Simulation summary

Q: What does PBEsol give for Al2In6O (Fm-3m)?
A: The calculated band gap is 0.00 eV.

When C18H4Cl4N4S4 (P-1) is measured, a = 6.1, b = 7.63, c = 10.25 Å (single crystal, single-crystal X-ray diffraction, on the paper's own axes).
Q: What does HSE06+D3 give for C18H4Cl4N4S4 (P-1) (P = 2 GPa)?
A: The lattice constant a is 5.924 Å, the lattice constant b is 7.423 Å, the lattice constant c is 10.15 Å, the density is 2.123 g/cm³, the mean distance to the nearest neighbour is 1.363 Å and the shortest distance from Cl to its first shell of neighbours is 1.700 Å.

Q: What does PET-OMat-S (machine-learned potential) give for Ag2CdS3SiTe (Pm)?
A: The formation energy is -0.37 eV/atom.

Q: What does SCAN give for Fe3Ni2Pt (Cmmm) (remark: doubtful: it includes the strain energy of another functional's geometry)?
A: The formation energy is -0.28 eV/atom.

Q: What does PBEsol give for Au3SbY4 (I4/mmm) (lattice fixed to that of Ca4Au3Sb)?
A: The density of states within about 0.2 eV of the Fermi level is 0.863 states/eV per atom.

Task: estimate the WC result for hcp copper (P63/mmc) ((0001) biaxial strain, ε = +3%).
Answer: density of states within about 0.2 eV of the Fermi level 0.327 states/eV per atom and mean Fermi velocity 9.460 10⁵ m/s

Q: What does HISS give for Au2PbSn3 (Pn-3m) (remark: without LO-TO splitting)?
A: The highest zone-center phonon is 131 cm-1.

Q: What does evGW0@r2SCAN give for PtS4Zr (P2/m) (uniaxial strain ε = +0.5% along [001])?
A: The calculated band gap is 1.72 eV.

Task: estimate the LDA result for AlGaMn2Ni2Ti2 (P-4m2) (remark: without LO-TO splitting).
Answer: highest zone-center phonon 379 cm-1

Q: What does RPA@r2SCAN give for CdTaNO2 (P4mm)?
A: The formation energy is -1.54 eV/atom.

Q: What does MACE-MPA-0 (machine-learned potential) give for CuAg (P21/m) (remark: doubtful)?
A: The shear modulus (Hill average) is 21.90 GPa, the Young's modulus (Hill average) is 61.35 GPa, the Poisson's ratio (Hill average) is 0.400, the longitudinal speed of sound in a polycrystal is 3.739 km/s, the transverse speed of sound in a polycrystal is 1.524 km/s and the elastic Debye temperature is 207.8 K.

Q: What does SCAN+rVV10 give for Co3IrMo4 (Pmm2) (remark: doubtful: it includes the strain energy of another functional's geometry)?
A: The formation energy is 0.02 eV/atom.

Task: estimate the PBEsol result for Co10CrW (Cm) (remark: doubtful).
Answer: lattice constant a 4.990 Å, lattice constant b 7.963 Å, lattice constant c 6.575 Å, density 10.68 g/cm³, mean distance to the nearest neighbour 2.426 Å and β of the conventional cell 100.9 °

Q: What does r2SCAN+D3(BJ) give for VS2 (P63mc)?
A: The formation energy is -1.06 eV/atom.

Q: What does HSE06+D3(BJ) give for potassium oxide (K2O) (R-3m)?
A: The calculated band gap is 2.65 eV.

Q: What does TPSS give for Mg2PbSn2Te5 (I4mm)?
A: The volume is 31.0 Å³/atom.